DFT results

When A15 Cr3Si is calculated with LDA, the K_0 is 283 GPa.
We ran r²SCAN+D4 on sinoite (Si2ON2) and found that its K_0 is 129 GPa.
We ran r²SCAN0 on 211 MAX phase V2AlC and found that its K_0 is 208 GPa. As measured, V2AlC (P63/mmc) has a bulk modulus of 201 GPa (MAX phase).
When the Nb-Rh compound NbRh3 (Pm-3m) is calculated with OFR2, the K_0 is 279 GPa.
When ferroelectric LiNbO3 is calculated with optB88-vdW, the K_0 is 115 GPa. Experimentally, it has a bulk modulus of 114.9 GPa (trigonal, single crystal, 293 K, Hill average of single-crystal constants, adiabatic, resonance).
When the Ce-Sn compound CeSn3 (Pm-3m) is calculated with PBEsol, Reuss's bound at 300 K, on the crystal relaxed again in that, the K_0 is 66 GPa. Measurements on CeSn3 (Pm-3m) find a bulk modulus of 54.3 GPa (Cu3Au type).
We ran r²SCAN+rVV10 on orthorhombic ZnSb and found that its K_0 is 59 GPa. In the lab, it shows a bulk modulus of 54.8 GPa (roughly, at 300 K, from ultrasonic elastic constants).
We ran r²SCAN, Reuss's bound at 300 K on CuSiO3·H2O (R-3) and found that its K_0 is 97 GPa.